Computed values

crystal & symmetry & system & experiment & method & remark & result \\
\hline
Ni2Co4Al3 & P-3m1 & - & - & r2SCAN+rVV10 & - & atomic volume 11.5 Å3/atom \\
rhombohedral BiC3LuN6 & #146 & biaxial ε∥ = -1%, (0001) plane & - & GGA-PBEsol & - & reciprocal of the direction-averaged inverse hole effective mass 1.556 m_0; strain energy 0.976 meV per atom; mean in-plane normal stress in the tension-positive convention -0.788 GPa \\
trigonal Ni2PdSn2 & #156 & biaxial ε∥ = +1.5%, (0001) plane & - & PBEsol+DMFT & - & largest local d moment surviving at long times in the paramagnet 0.075 μB; largest instantaneous d-shell magnetic moment 0.987 μB; quasi-particle mass in units of the bare band mass 1.292 \\
rhombohedral CrMn3Re2 & #166 & - & - & GGA-PBEsol & - & crystallographic density Dx 13.91 g/cc; average nearest-neighbour interatomic distance 2.442 angstrom; lattice parameter a 4.651 angstrom; length of lattice vector c 11.26 angstrom; ⟨d⟩ from the Re site to its 16 NNs 2.747 angstrom \\
tetragonal CGa2Nb6 & #139 & - & - & BLYP & - & density of electronic states g(E) within roughly 0.2 eV on either side of the Fermi level 0.668 states/eV per atom \\
orthorhombic Rh2Si2U & #69 & biaxial ε∥ = +1.5%, (110) plane & unstrained Rh2Si2U (ThCr2Si2 type, I4/mmm): ordered moment = 1.95 μB (for U) & PBEsol+SOC & - & density of electronic states g(E) within roughly 0.4 eV on either side of the Fermi level 1.328 states/eV per atom; largest on-site spin moment 1.383 μB; maximum absolute local orbital moment 2.149 μB \\
monoclinic La3Pb3Ru2 & #12 & - & - & r2SCAN+SOC & - & atomic volume 26.9 Å3/atom \\
HfGa2-type Al2Ti & - & biaxial ε∥ = +1%, (001) plane & unstrained Al2Ti (Cmmm): volume = 16.09 Å³/atom (diffraction) & MEAM (force field) & - & atomic volume 16.6 Å3/atom \\
monoclinic SSeZn2 & #8 & uniaxial strain ε = -1% along [100] & - & HSE06@PBE & - & computed Eg (direct) 2.737 eV \\
rhombohedral AlAs6Ga6Sb & #160 & - & - & HSE & - & computed electronic band gap 0.52 eV \\
orthorhombic HfPd3Si5 & #44 & - & - & LAK & doubtful: it includes the strain energy of another functional's geometry & ΔHf -0.06 eV per atom \\
C2H3P & Cmc21 & on the lattice of C2H3As & - & rVV10 & - & computed Eg (direct) 3.211 eV \\
trigonal Mo3Nb4W2 & #164 & biaxial ε∥ = -0.5%, (0001) plane & - & GGA-PBEsol & - & atomic volume 16.2 Å3/atom \\
hexagonal CCdN2 & #194 & - & - & PET-OMat-S (machine-learned potential) & - & arithmetic mean of the Voigt and Reuss shear moduli 26.48 GPa; Hill Young's modulus EH 72.09 GPa; single-crystal elastic constant C11 110.9 GPa; single-crystal elastic constant C12 53.39 GPa; single-crystal elastic constant C13 68.48 GPa; single-crystal elastic constant C33 225.5 GPa \\
Sn3GeSi8 & Cm & -1.5% uniaxial strain along [001] & - & r²SCAN & - & atomic volume 25.1 Å3/atom \\
AgAuGa2S4 & P2221 & - & - & TASK & - & CBM effective mass 0.19 m_0 \\
tetragonal Ag8Ni & #139 & - & - & r²SCAN & - & atomic volume 16.5 Å3/atom \\
tetragonal BaCu2O2 & #141 & uniaxially strained by +3% along [001], zero transverse strain & - & B3PW91 & - & computed electronic band gap 3.30 eV \\
RaMnSO6 & P312 & at 6 GPa & - & HSE & - & net magnetization 0.33 μB/atom \\
trigonal Pb2Si3Sn3 & #156 & at 4 GPa & - & PBEsol+D3 & - & computed electronic band gap 0.00 eV \\
triclinic NO2 & #2 & at 4.5 GPa & - & HSE06+D3 & - & maximum first-shell O–neighbour separation r_max 1.187 angstrom; dilatation ΔV/V -20.22 % \\
PbHg3S2Se2 & Fmm2 & - & - & HSE & - & computed Eg (direct) 1.914 eV; reciprocal of the direction-averaged inverse hole effective mass 1.104 m_0 \\
rhombohedral Al2O6SnZn & #146 & 46% unlike-species pairs, R3 ordering & - & rigid-ion Morse (force field) & - & atomic volume 9.6 Å3/atom \\
rhombohedral Li6O6U & #166 & uniaxial strain ε = +3% along [1-100] & - & GGA-PBEsol & - & mean high-frequency relative permittivity 3.208; directionally averaged long-wavelength refractive index 1.791 \\